Computed values

We ran DFT-PBE on SiSbAsO7 in P6_3, No. 173 (+2.4% isotropic strain within the (11-20) plane) and found that its theoretical electronic band gap is 1.9 eV. We ran PBE0@PBE on CdZnS2 in R3m, No. 160 and found that its theoretical electronic band gap is 3.1 eV. We ran PBE+D3(BJ) on MgHgS2 in P-4m2, No. 115 (-1.2% isotropic strain within the (001) plane) and found that its theoretical electronic band gap is 1.1 eV. When Ga6Se5S in Cm, No. 8 is calculated with DFT (LDA), the theoretical electronic band gap is 0.8 eV. We ran DFT-PBE on W3Pt in Pm-3m, No. 221 and found that its theoretical electronic band gap is 0.0 eV. We ran DFT-PBE on Ga2O3 in Ia-3 and found that its theoretical electronic band gap is 2.2 eV. When Ga2O3 (monoclinic, C2/m) is measured, the band gap is 4.9 eV. When Ga3AlN4 in P-43m, No. 215 (-2% isotropic strain within the (001) plane) is calculated with r2SCAN+D3(BJ), the theoretical electronic band gap is 2.9 eV. Experimentally, Al0.25Ga0.75N (alloy, amorphous) has an optical gap of 4.1 eV (film, from transmission cutoff near 300 nm, UV-visible transmission). We ran r2SCAN+rVV10 on YNbO4 in P-4m2, No. 115 and found that its theoretical electronic band gap is 2.1 eV. Experiment gives YNbO4 (monoclinic fergusonite, C2/c) a band gap of 4.56 eV (powder, 300 K, diffuse reflectance). We ran DFT-PBEsol on MgZnW2O8 in P2, No. 3 (+1% [001] uniaxial strain, lateral dimensions fixed) and found that its theoretical electronic band gap is 3.1 eV. We ran hybrid DFT (HSE06) on InBPAs in Ima2, No. 46 and found that its theoretical electronic band gap is 0.7 eV. When Ga3AlAs4 in I-42m, No. 121 is calculated with GLLB-SC, the theoretical electronic band gap is 1.5 eV. Experiment gives Ga0.75Al0.25As (alloy, F-43m) a band gap of 1.81 eV (film, 300 K, direct, reflectivity). We ran DFT (LDA) on Ag2CuSn in Pmm2, No. 25 (+1% [001] uniaxial strain, lateral dimensions fixed) and found that its theoretical electronic band gap is 0.0 eV. We ran DFT-PBEsol on PdNi2 in Immm, No. 71 (↑↓↑↓ spin stacking of (010) planes) and found that its theoretical electronic band gap is 0.0 eV. When a sheet of Cr2I2ClBr3 is calculated with SCAN, the theoretical electronic band gap is 2.0 eV. We ran HSE06@PBE on PbMg3Se2Te2 in Pm, No. 6 (keeping the PbCd3Se2Te2 lattice) and found that its theoretical electronic band gap is 2.0 eV. We ran PBE+D3(BJ) on In2Ga2SSe3 in P3m1, No. 156 (+1.5% isotropic strain within the (0001) plane) and found that its theoretical electronic band gap is 0.3 eV. We ran MS2 on cubic perovskite YAlO3 and found that its theoretical electronic band gap is 3.2 eV. When GeSi2N4 in R3m, No. 160 (-1.2% [1-100] uniaxial strain) is calculated with HSE06@PBE, the theoretical electronic band gap is 3.7 eV. When vacancy-ordered double perovskite Cs2PdCl6 is calculated with HSE06@PBE, the theoretical electronic band gap is 2.7 eV. When YAg in Cmcm, No. 63 is calculated with DFT-PBEsol, the theoretical electronic band gap is 0.0 eV. Measurements on YAg (B2 (CsCl type), Pm-3m) find a band gap of 0 eV (a metal, no gap). We ran optB88-vdW on GaAl2PAs2 in P3m1, No. 156 (+0.75% isotropic strain within the (0001) plane) and found that its theoretical electronic band gap is 1.0 eV. When YGa2N3 in P3m1 is calculated with HSE06@PBE, the theoretical electronic band gap is 2.2 eV. We ran HSE03 on Cs2AgLaCl6 in Fm-3m, No. 225 and found that its theoretical electronic band gap is 4.9 eV. When SbB3O6 in C2, No. 5 is calculated with DFT-PBEsol, the theoretical electronic band gap is 3.9 eV.